{"formula": "hexagonal Ca2H3PO6", "sg": "P-62m, No. 189", "case": "ε_[0001] = +1.2%, uniaxial", "xc": "PBE0@PBE", "calculated E_gap [eV]": 4.21}
{"formula": "trigonal KZnLuH6", "sg": "P3m1, No. 156", "xc": "optB86b-vdW", "calculated E_gap [eV]": 1.14}
{"formula": "monoclinic Cu2InAlO4", "sg": "P2/m, No. 10", "xc": "PBEsol", "calculated E_gap [eV]": 1.06}
{"formula": "tetragonal In2NSb", "sg": "P-4m2, No. 115", "xc": "vdW-DF-C09", "calculated E_gap [eV]": 0.00}
{"formula": "cubic Mg3P2", "sg": "Pn-3m, No. 224", "case": "same cell size and shape as Mg3As2", "observed": "unstrained Mg3P2 (Ia-3): band gap 1.6 eV (approximate value)", "xc": "PBE+D3", "calculated E_gap [eV]": 0.97}
{"formula": "trigonal SnTiTe4", "sg": "P-3m1, No. 164", "xc": "LDA (VWN)", "calculated E_gap [eV]": 0.00}
{"formula": "Ti2PdNiSi4", "sg": "Pm", "case": "at 1.5 GPa", "xc": "r2SCAN", "calculated E_gap [eV]": 0.00}
{"formula": "trigonal SrSn2Si2", "sg": "P-3m1, No. 164", "xc": "LDA", "calculated E_gap [eV]": 0.00}
{"formula": "tetragonal Li4NbO4", "sg": "I4/m, No. 87", "xc": "MS2", "calculated E_gap [eV]": 0.00}
{"formula": "trigonal Li4Ga4SSe7", "sg": "P3m1, No. 156", "xc": "vdW-DF-cx", "calculated E_gap [eV]": 0.00}
{"formula": "monoclinic SnSiO4", "sg": "P21/c, No. 14", "case": "+2% strain along [100], no Poisson relaxation", "xc": "HSE06@PBE", "calculated E_gap [eV]": 3.72}
{"formula": "monoclinic Ga3AsP2O12", "sg": "C2, No. 5", "case": "+0.8% equibiaxial strain in (100)", "xc": "rVV10", "calculated E_gap [eV]": 3.76}
{"formula": "orthorhombic LaY2AlO6", "sg": "Pmn21, No. 31", "case": "same cell size and shape as LaLu2AlO6", "xc": "HSE06", "calculated E_gap [eV]": 5.48}
{"formula": "monoclinic HfZrTi2O8", "sg": "C2/m, No. 12", "case": "+1% biaxial (100) strain at constant perpendicular cell length", "xc": "PBEsol", "calculated E_gap [eV]": 2.06}
{"formula": "tetragonal In2FBr", "sg": "P4/mmm, No. 123", "xc": "LDA", "calculated E_gap [eV]": 0.00}
{"formula": "rhombohedral Zn2SnGeO6", "sg": "R3, No. 146", "case": "+2.25% equibiaxial strain in (0001)", "xc": "HSE06@PBE", "calculated E_gap [eV]": 3.32}
{"formula": "orthorhombic K2Te3", "sg": "Pnma, No. 62", "case": "+2.25% equibiaxial strain in (001)", "xc": "HSE06", "remark": "doubtful: the k-points may have missed a band edge, or a crossing of bands", "calculated E_gap [eV]": 1.46}
{"formula": "monoclinic GaAl3P2As2", "sg": "Pm, No. 6", "case": "ε_[001] = +0.8%, uniaxial", "xc": "GW (G₀W₀@PBE)", "calculated E_gap [eV]": 1.99}
{"formula": "rhombohedral GaAl4As5", "sg": "R3m, No. 160", "xc": "PBE+D3(BJ)", "calculated E_gap [eV]": 1.28}
{"formula": "rhombohedral Mn2NF", "sg": "R-3m, No. 166", "xc": "LAK", "remark": "not the ground state", "calculated E_gap [eV]": 0.00}
{"formula": "rhombohedral GaCl", "sg": "R-3m, No. 166", "xc": "vdW-DF-C09", "calculated E_gap [eV]": 1.53}
{"formula": "orthorhombic TaWAs2", "sg": "Pmm2, No. 25", "case": "ε_[001] = -1.5%, uniaxial", "xc": "PBEsol", "calculated E_gap [eV]": 0.00}
{"formula": "Si3Ge", "sg": "P-4m2", "xc": "HSEsol", "calculated E_gap [eV]": 0.88}
{"formula": "monoclinic CuAl2B6", "sg": "C2/m, No. 12", "case": "-2.4% equibiaxial strain in (001)", "xc": "PBEsol", "calculated E_gap [eV]": 0.00}
{"formula": "tetragonal Cs3BrI2", "sg": "P4/mmm, No. 123", "case": "+1.5% equibiaxial strain in (001)", "xc": "GW (G₀W₀@PBE)", "calculated E_gap [eV]": 5.96}
{"formula": "ScAlN2", "sg": "P4/mmm", "xc": "rSCAN", "calculated E_gap [eV]": 1.13}
{"formula": "trigonal In4GaAlN6", "sg": "P3m1, No. 156", "case": "ε_[11-20] = -1%, uniaxial", "xc": "HSE06@PBE", "calculated E_gap [eV]": 1.32}
{"formula": "orthorhombic Pb2TiSnO6", "sg": "Pmm2, No. 25", "xc": "HSE06", "calculated E_gap [eV]": 3.41}
{"formula": "SnPtS4", "case": "2D sheet", "xc": "HSE06", "calculated E_gap [eV]": 2.18}
{"formula": "trigonal Mo2S3Se", "sg": "P3m1, No. 156", "observed": "Mo2S3Se (alloy, P63/mmc): optical gap 1.79 eV (1 layer, photoluminescence)", "xc": "GLLB-SC", "calculated E_gap [eV]": 1.11}
{"formula": "tetragonal KGe2Br5", "sg": "I4/mcm, No. 140", "case": "same cell size and shape as KSn2Br5", "xc": "HSE06@PBE", "calculated E_gap [eV]": 3.03}
{"formula": "B2 AlPd", "sg": "Pm-3m", "case": "-0.8% uniaxial strain along [110]", "xc": "r2SCAN", "calculated E_gap [eV]": 0.00}